Simulation summary

Experimentally, unstrained Na3Sb (P63/mmc) has a volume of 29.48 Å³/atom (diffraction). Calculations on Na3Sb [Pmm2] (+0.8% uniaxial strain along [010]) with r²SCAN yield a cell volume per atom of 28.4 Å3/atom.
Calculations on bismuth scandium oxide (BiScO₃) [Pnma] with HSE yield a theoretical E_g^dir of 3.962 eV.
With PET-OMat-S (machine-learned potential), we obtain for As₂S₃Sb₂Te₃ [Cm] (remark: doubtful: it relaxed to a cell whose proportions differ from the given one's by over 8%; without LO-TO splitting) a highest-frequency Γ mode without LO–TO splitting of 301 cm^-1.
With GGA-PBE, we obtain for BeZnO2 [P3m1] (+0.75% biaxial strain in the (0001) plane) a theoretical electronic band gap of 2.17 eV.